scandium oxysulphide (Sc2O2S) (P6_3/mmc, no. 194) by PET-OMat-S+D3(BJ) (machine-learned potential) → mean atomic volume 13.4 Å³/atom [experiment: volume = 13.43 Å³/atom (diffraction)]
Au1 Ta5 (Cmmm, no. 65) by r2SCAN+SOC → mean atomic volume 17.7 Å³/atom
Mo2 O8 Pb1 Sr1 (I-4, no. 82) by PET-OMat-S (machine-learned potential) → mean atomic volume 15.3 Å³/atom
Nb2IrCo5 (Amm2) by rev-vdW-DF2 → mean atomic volume 12.4 Å³/atom
AgAlSe2 (R-3m) by PET-OMat-S+D3(BJ) (machine-learned potential) → mean atomic volume 22.7 Å³/atom [experiment: AgAlSe2 (I-42d): volume = 23.83 Å³/atom (diffraction)]
cubic cadmium monosulfide (F-43m, no. 216) by Stillinger-Weber (force field) → mean atomic volume 24.8 Å³/atom [experiment: volume = 24.81 Å³/atom (diffraction)]
Au1 Mg3 Pt2 (P4/mmm, no. 123) by PET-OMat-S (machine-learned potential) → mean atomic volume 16.5 Å³/atom
As1 Mg2 P3 Sn2 (C2, no. 5), +1.5% biaxial strain in the (001) plane by DFT-LDA → mean atomic volume 25.6 Å³/atom